Computed values

AgIn3P2Te2 (space group P-4m2) by WC -> calculated band gap 0.00 eV
Ta (space group Pm-3n) by HSEsol -> calculated band gap 0.00 eV [measured: Ta (phase not stated): band gap = 0 eV (a metal, no gap)]
Ni₃CuAl₆ (space group P3m1, no. 156) by LDA -> density of states within about 0.2 eV of the Fermi level 0.234 states/eV per atom
B19 TiAu (space group Pmma), -0.75% uniaxial strain along [010] by LDA (VWN) -> density of states within about 0.2 eV of the Fermi level 1.224 states/eV per atom, mean Fermi velocity 2.613 10⁵ m/s, spin polarisation near the Fermi level 2.08 %, largest spin moment on one atom 0.335 μB [measured: unstrained TiAu (orthorhombic Pmma): ordered moment = 0.15 μB (for Ti, neutron diffraction)]
NbRuCo₄ (space group F4̄3m, no. 216) by TM -> calculated band gap 0.00 eV
Y₂ScBN₄ (space group I4̄m2, no. 119) by PBEsol -> volume 12.1 Å³ per atom
Mg3MoN3 (space group Cmcm), +1.6% biaxial strain in the (001) plane by PET-OMAD-S (machine-learned potential) (remark: doubtful: it relaxed to a cell whose proportions differ from the given one's by over 8%) -> volume 12.4 Å³ per atom
silver indium telluride (space group Pna2₁, no. 33) by GW (G₀W₀@HSE06) -> median energy of the optical transitions 4.348 eV
TaRhCo₂ (space group P4/mmm, no. 123) by PET-OMat-S (machine-learned potential) -> lowest optical phonon at the zone centre (negative if imaginary) 134.8 cm⁻¹
C7H3ClN2O2 (space group P-1), +0.8% uniaxial strain along [010] by LDA -> calculated band gap 2.55 eV
V5WRu4 (space group P4/mmm) by HSE06 -> density of states within about 0.2 eV of the Fermi level 0.854 states/eV per atom, shear modulus (Hill average) 96.81 GPa, Young's modulus (Hill average) 260.7 GPa, elastic constant C11 418.5 GPa, elastic constant C12 178.5 GPa, elastic constant C13 241.9 GPa
ordered Cd₀.₆Zn₀.₄Se₀.₈Te₀.₂ (space group Imm2, no. 44) by HSE06 -> volume 27.6 Å³ per atom